Computed values

Heusler AlCo₂Ta, -1.5% biaxial strain in the (001) plane by r2SCAN => volume 12.8 Å³/atom
Ti4AlC2S [P-6m2] by HSE06 => volume 13.0 Å³/atom
Ag₂AlBa [R-3m, rhombohedral] by vdW-DF3-opt2 => volume 26.3 Å³/atom
BaSiTe₃ [P-1, triclinic] by r2SCAN => volume 37.5 Å³/atom
AgAu₅Sn₂ [I4/mmm, tetragonal] by PET-MAD-S 1.6 (machine-learned potential) => volume 19.2 Å³/atom
Ca2YAgSe4 [P2/m] by MS0 => volume 25.4 Å³/atom
GeMgSe₂ [R-3m, rhombohedral] by WC => volume 21.3 Å³/atom
Al2Si2SO5 [Cm] by HISS => volume 11.6 Å³/atom
Ta3Sc2Zn [P4/mmm] by PET-OMat-S (machine-learned potential) => volume 19.0 Å³/atom
enargite AsCu₃S₄, +1% biaxial strain in the (100) plane by r2SCAN => volume 18.3 Å³/atom [experimental value: unstrained AsCu3S4 (Pmn21): volume 18.27 Å³/atom (diffraction)]
zinc blende cadmium selenide, +2% uniaxial strain along [110] by mBEEF => volume 29.5 Å³/atom [experimental value: unstrained CdSe (P63mc): volume 28.05 Å³/atom (diffraction)]
Al₂CuV [P4/mmm, tetragonal] by r2SCAN => volume 13.4 Å³/atom